First-principles data

A neutral vacancy on the N sublattice (VN) (next to 4 Hf, 1 Nb and 1 Zr) in Hf$_2$ZrNbN$_4$ [Cmmm] (32 atoms per supercell, pure elements as reference) was studied in PET-MAD-S 1.6 (machine-learned potential), where its formation energy equals 2.68 eV.
Ta$_3$WMo$_2$ (010) [Amm2] (8.0 Å thick film) was studied in r²SCAN, where its surface energy equals 3.47 J/m2.
Within GGA-PBEsol, ordered PtS$_{0.75}$Se$_{0.75}$Te$_{0.5}$ [Pm] is found to have a theoretical band gap of 0.00 eV.
Within PET-OMat-S (machine-learned potential), Ru substituting for Ir (RuIr) in C15 SrIr$_2$ (substituted fraction x = 1/16) is found to have a substitution energy of 0.86 eV.
Within GGA-PBE, the neutral Cu interstitial (Cu$_{i}$) in Ba$_2$HfO$_4$ [I4/mmm] (35 atoms per supercell, pure elements as reference) is found to have a formation energy of 4.41 eV.
Experiment gives LiBr (Fm-3m) a volume of 20.81 Å³/atom (diffraction). B1 LiBr was studied in SCAN, where its volume equals 20.6 Å³/atom.
ordered FeNiAs$_{0.5}$P$_{0.5}$ (11-20) [R-3m] (3.7 Å thick film) was studied in GGA-PBEsol, where its surface energy equals 1.55 J/m2.
Within r²SCAN, ordered In$_{0.375}$Ga$_{0.125}$Al$_{0.5}$ [Pm] is found to have a density of states within about 0.4 eV of the Fermi level of 0.375 states/eV per atom.